DFT results

PBE run on Li4NbO4 [I4/m] finished: atomic volume = 11.1 Å3/atom
r2SCAN+rVV10 run on rutile vanadium(IV) oxide, +1% uniaxial strain along [001] finished: density of states within about 0.2 eV of the Fermi energy = 0.451 states/eV per atom, spin polarization P close to the Fermi level = 100 %, maximum spin magnetic moment on a single atom = 1.118 μB
HSE03+SOC run on 2H-SiGe finished: calculated VBM–CBM gap = 0.76 eV; vs measured: Si0.5Ge0.5 (alloy, amorphous): optical gap = 1.43 eV (film, hydrogenated a-Si,Ge:H, about 50 at.% Ge, magnetron sputtered, Tauc plot)
HSE06 run on ScInAl2O6 [P-3m1], at 3 GPa finished: calculated minimum direct band gap = 4.918 eV
MACE-MPA-0 (machine-learned potential) run on cubic LiGaIr4O8 [F-43m] (remark: without LO-TO splitting) finished: highest-frequency Γ mode without LO–TO splitting = 456 1/cm
PBE0@PBE run on orthorhombic GaAl2P3 [Imm2] finished: calculated VBM–CBM gap = 2.89 eV
PET-MAD-S 1.6 (machine-learned potential) run on orthorhombic sodium bismuth disulfide [Fdd2] finished: ΔEf = -0.89 eV atom⁻¹
MACE-MPA-0 (machine-learned potential) run on orthorhombic TiV2W3N6 [Imm2], -3% uniaxial strain along [001] finished: atomic volume = 9.4 Å3/atom
PBEsol run on tetragonal Ta2NbWCo12 [I4/mmm], -0.8% biaxial strain in the (001) plane finished: atomic volume = 11.4 Å3/atom
PBEsol run on tetragonal Sr3Zr3Sn2C2 [P-4m2] finished: density of states within about 0.2 eV of the Fermi energy = 0.568 states/eV per atom
PBE0 run on hexagonal TiPBr [P-6m2] (remark: doubtful: the step to a band edge, which was taken from another method's bands, may not hold here) finished: calculated VBM–CBM gap = 1.46 eV
MACE-MPA-0 (machine-learned potential) run on Mn2As [P4/nmm], +2.4% uniaxial strain along [110] finished: atomic volume = 14.1 Å3/atom; vs measured: unstrained Mn2As (P4/nmm): volume = 14.86 Å³/atom (diffraction)
PBEsol run on tetragonal TiWO5 [I4mm] (remark: doubtful) finished: mh* (harmonic average over directions) = 1.355 m₀
MACE-MPA-0+D3(BJ) (machine-learned potential) run on orthorhombic SiTeO4 [Cmmm] finished: lowest zone-centre optic mode frequency (negative when imaginary) = 34.63 1/cm
PBEsol run on AlCl3, sheet, +2% biaxial strain in its plane finished: E_vac − E_CBM = 2.41 eV
rev-vdW-DF2 run on rhombohedral Zn3HgTe4 [R3m] finished: calculated VBM–CBM gap = 0.18 eV
PET-OMat-S (machine-learned potential) run on cubic platinum [Fm-3m] finished: longitudinal wave velocity of the polycrystalline aggregate = 3.879 km/s, vt (polycrystal) = 1.491 km/s, Debye temperature from elastic wave velocities = 201.3 K; vs measured: longitudinal speed of sound = 4.08 km/s (ultrasonic), transverse speed of sound = 1.713 km/s (298 K, quasi-isotropic), Debye temperature = 230 K (moderate-temperature value)
SevenNet-0 (machine-learned potential) run on L10 NiFe [P4/mmm], -1.6% uniaxial strain along [001] finished: atomic volume = 11.3 Å3/atom; vs measured: unstrained NiFe (P4/mmm): volume = 11.49 Å³/atom (diffraction)
PET-MAD-S 1.6 (machine-learned potential) run on GeSi2N4 [Pm], +3% biaxial strain in the (001) plane, other dimensions held finished: E_strain = 31.39 meV per atom, mean in-plane stress (negative in compression) = 14.37 GPa
PBEsol run on tetragonal lead zirconate titanate 50/50 [I4mm], +0.8% uniaxial strain along [001] finished: average electronic part of the relative permittivity = 6.816, directionally averaged long-wavelength refractive index = 2.611, optical anisotropy Δn (ne − no) = -0.068; vs measured: PbZr0.5Ti0.5O3 (alloy, P4mm): refractive index = 2.54 (film, ellipsometry at 633 nm); PbZr0.5Ti0.5O3 (perovskite, P4mm): electronic permittivity = 5.64 (film, spectroscopic ellipsometry)
PET-OMat-S (machine-learned potential) run on trigonal MoRu2Ni2Al4 [P3m1] finished: K0 = 134 GPa
PET-MAD-S 1.6 (machine-learned potential) run on InAlN2 [P3m1], +1.5% uniaxial strain along [0001] finished: atomic volume = 13.0 Å3/atom
HSE06 run on ScBiSe2Te, sheet finished: calculated VBM–CBM gap = 1.24 eV
PBE run on hexagonal DyMnGe3 [P6_3/mmc] (remark: 4f levels left out) finished: calculated Eg sampled on the k-grid (possibly larger than the full-zone gap, set to 0 when less than 0.1 eV) = 0.00 eV